{"formula": "scheelite lutetium orthovanadate", "case": "(101) facet, 9.0 Å thick", "xc": "HISS", "electron affinity [eV]": 2.30}
{"formula": "CoFe₅Ge₆", "sg": "P2/m, monoclinic", "xc": "DFT (PBEsol)", "density of states within about 0.4 eV of the Fermi level [states/eV per atom]": 0.792, "spin polarisation near the Fermi level [%]": -50.10, "largest spin moment on one atom [μB]": 1.444}
{"formula": "TiCu3Al2", "sg": "P63/mmc", "xc": "PET-OMAD-S (machine-learned potential)", "remark": "without LO-TO splitting", "top optical phonon [cm-1]": 334}
{"formula": "ordered AlAs₀.₄Sb₀.₆", "sg": "R3m, rhombohedral", "case": "(112̄0) facet, 4.2 Å thick", "xc": "hybrid DFT (HSE06)", "electron affinity [eV]": 3.54}
{"formula": "PtNb₂Si₂", "sg": "P4/mbm, tetragonal", "case": "neutral antisite Si on the Pt sublattice (Si_Pt), 30-atom cell, μ_i = μ_i(pure element)", "xc": "PET-MAD-S 1.6 (machine-learned potential)", "defect formation energy [eV]": 2.11}
{"formula": "FeRuSi", "sg": "Cmcm, orthorhombic", "case": "(100) facet, 3.8 Å thick", "xc": "rVV10+SOC", "remark": "doubtful", "density of states within about 0.2 eV of the Fermi level [states/eV per atom]": 1.219}
{"formula": "VTa₂TiSi₈", "sg": "C2, monoclinic", "case": "neutral Si-site vacancy (v_Si) (next to 4 Si, 2 Ta and 2 V), calculated in a cell of 36 atoms", "xc": "DFT (PBEsol)", "density of states within about 0.4 eV of the Fermi level [states/eV per atom]": 0.428}
{"formula": "PbSnLa₂O₂", "sg": "P4mm, tetragonal", "xc": "r2SCAN+rVV10", "remark": "doubtful", "density of states within about 0.4 eV of the Fermi level [states/eV per atom]": 0.235}
{"formula": "Co3Ni4Cu", "sg": "P4mm", "case": "Rh substituting for Co (next to 8 Co and 4 Cu), 8.33% Rh", "xc": "DFT (PBEsol)", "lattice constant a [Å]": 2.461, "lattice constant c [Å]": 14.04, "mean distance from the doped site to its 12 nearest neighbours [Å]": 2.502, "change in volume per atom [%]": 1.223}
{"formula": "Cu₄AuY₅", "sg": "P4/mmm, tetragonal", "case": "(101) facet, 10.2 Å thick", "xc": "DFT (r2SCAN)", "density of states within about 0.2 eV of the Fermi level [states/eV per atom]": 0.595}
{"formula": "calcium iodide (CaI₂)", "sg": "R3̄m, rhombohedral", "case": "neutral I-site vacancy (V_I), calculated in a cell of 36 atoms", "xc": "r2SCAN+D3(BJ)", "mean outward shift of the defect site's first shell of neighbours [Å]": -0.093, "largest shift of a host atom [Å]": 0.124}
{"formula": "SrBa₄B₃N₆", "sg": "Im3̄m, cubic", "case": "substitutional K impurity at the Ba site (K_Ba), 1 out of 8", "xc": "DFT (r2SCAN)", "density of states within about 0.4 eV of the Fermi level [states/eV per atom]": 0.363}
{"formula": "SnCu₂MgSe₄", "sg": "P4̄2m, tetragonal", "xc": "DFT (PBEsol)", "shear modulus (Hill average) [GPa]": 20.28, "Young's modulus (Hill average) [GPa]": 54.76, "elastic constant C11 [GPa]": 77.45, "elastic constant C12 [GPa]": 53.40, "elastic constant C13 [GPa]": 52.02, "elastic constant C33 [GPa]": 77.25}
{"formula": "Ti2W", "sg": "P-3m1", "case": "Nb substituting for Ti, 1 in 36", "xc": "DFT (r2SCAN)", "density of states within about 0.4 eV of the Fermi level [states/eV per atom]": 1.305}
{"formula": "SnAgCl₃", "sg": "R3̄, rhombohedral", "case": "(0001) facet, 12.0 Å thick", "xc": "hybrid DFT (HSE06)", "ionization energy [eV]": 7.36}
{"formula": "Ni3Cu", "sg": "C2/m", "case": "(010) surface, 6.2 Å film", "xc": "PET-OMat-S (machine-learned potential)", "surface energy [J/m2]": 2.28}
{"formula": "T′-La2CuO4", "sg": "I4/mmm", "case": "Re substituting for Cu, 1 in 5", "xc": "DFT (r2SCAN)", "lattice constant a [Å]": 4.052, "lattice constant c [Å]": 12.59, "mean distance from the doped site to its 4 nearest neighbours [Å]": 1.875, "change in volume per atom [%]": 2.817}
{"formula": "Ga2B5P6Sb", "sg": "R3m", "case": "neutral P vacancy (site 6 of 6), 42-atom cell, from the pure elements", "xc": "DFT (r2SCAN)", "defect formation energy [eV]": 1.68}
{"formula": "CuWTa₂", "sg": "P4/mmm, tetragonal", "xc": "PET-OMat-S (machine-learned potential)", "shear modulus (Hill average) [GPa]": 77.96, "Young's modulus (Hill average) [GPa]": 207.0, "elastic constant C11 [GPa]": 300.8, "elastic constant C12 [GPa]": 174.4, "elastic constant C13 [GPa]": 145.2, "elastic constant C33 [GPa]": 277.8}
{"formula": "sodium hexafluorotitanate (Na₂TiF₆)", "sg": "P3̄1m, trigonal", "case": "neutral antisite Ti on the Na sublattice (Ti_Na), calculated in a cell of 27 atoms", "xc": "DD-PBE0", "computed widest gap near the Fermi level [eV]": 4.434, "computed gap between filled and empty levels [eV]": 1.753, "net spin moment of the cell [μB]": 3, "largest spin moment on one atom [μB]": 0.686}
{"formula": "IrFeYSi₂", "sg": "I4̄m2, tetragonal", "xc": "SevenNet-l3i5 (machine-learned potential)", "lowest optical phonon at the zone centre (negative if imaginary) [cm⁻¹]": 122.0}
{"formula": "Ga₄N₃P", "sg": "Pmn2₁, orthorhombic", "case": "neutral N-site vacancy (V_N) (site 2 of 2), 32-atom cell, μ_i = μ_i(pure element)", "xc": "DFT (r2SCAN)", "defect formation energy [eV]": 2.85}
{"formula": "clinopyroxene magnesium metagermanate", "xc": "DSH", "computed widest gap near the Fermi level [eV]": 6.574, "computed gap between filled and empty levels [eV]": 6.574, "lab value": "MgGeO3 (Pbca): optical gap 5.68 eV (polycrystal, 295 K, diffuse reflectance)"}
{"formula": "AlPSiS", "case": "2D sheet", "xc": "WC", "remark": "doubtful", "ionization energy [eV]": 6.02}
{"formula": "PdMgSr", "sg": "Pnma, orthorhombic", "case": "(100) facet, 11.3 Å thick", "xc": "optB88-vdW", "computed band gap [eV]": 0.00}
{"formula": "Pt₄RuTa", "sg": "F4̄3m, cubic", "xc": "hybrid DFT (HSE06)", "remark": "doubtful: it includes the strain energy of another functional's geometry", "energy of formation [eV/atom]": -0.14}
{"formula": "LaRu2Ge2", "sg": "I4/mmm", "case": "(100) surface, 8.5 Å film", "xc": "hybrid DFT (HSE06)", "computed band gap [eV]": 0.00}
{"formula": "Pd₂CrV₅", "sg": "P4̄m2, tetragonal", "xc": "DFT (r2SCAN)", "remark": "doubtful", "volume [Å³/atom]": 13.8}
{"formula": "ZrTiGe", "sg": "I4/mmm", "case": "Hf substituting for Ti, 1 in 10", "xc": "DFT (r2SCAN)", "lattice constant a [Å]": 3.824, "lattice constant c [Å]": 14.99, "mean distance from the doped site to its 8 nearest neighbours [Å]": 2.778, "change in volume per atom [%]": 0.898}
{"formula": "MgNaRb₂F₆", "sg": "I4/mmm, tetragonal", "case": "substitutional Ba impurity at the Rb site (Ba_Rb), 1 out of 6", "xc": "DFT (PBEsol)", "density of states within about 0.4 eV of the Fermi level [states/eV per atom]": 1.324}
{"formula": "Ca4MgTe5", "sg": "R-3m", "case": "(11-20) surface, 4.4 Å film", "xc": "DFT (PBEsol)", "ionization energy [eV]": 4.81}
{"formula": "CrCuSrAs₂", "sg": "I4̄m2, tetragonal", "case": "(100) facet, 8.0 Å thick", "xc": "PBEsol+DMFT", "largest lasting moment of a d shell in the paramagnet [μB]": 3.798, "largest instantaneous moment of a d shell [μB]": 3.966}